DFT results

Calculations on a (211) slab of BaGeAs₂ (I4̄2d, no. 122) with r2SCAN (remark: may be polar) yield a surface energy of 0.6 J/m².

Calculations on the (101) surface of ZrMn2Fe6 (I41/amd) with r2SCAN yield a surface energy of 2.1 J/m².

Calculations on silver(I) selenite (Ag₂SeO₃) (P1̄, no. 2) with the learned potential PET-MAD, at its own relaxed structure and not DFT's yield a volume V after geometry optimisation with a machine-learned force field of 15.37 A^3/atom, a formation energy ΔE_f with structures relaxed and evaluated by a machine-learned interatomic potential of -0.524 eV atom⁻¹ and an energy relative to competing phases from a machine-learning potential at its own optimized geometries of 32 meV atom⁻¹. In experiments on Ag2SeO3 (P21/c), the volume is 14.53 Å³/atom (diffraction) and the formation enthalpy is -365 kJ/mol, or -0.631 eV per atom.

With r²SCAN+rVV10, we obtain for CaAuSb (P6₃mc, no. 186) a volume per atom of 24 A^3/atom. Measurements on CaAuSb (P63/mmc) find a volume of 23.85 Å³/atom (diffraction).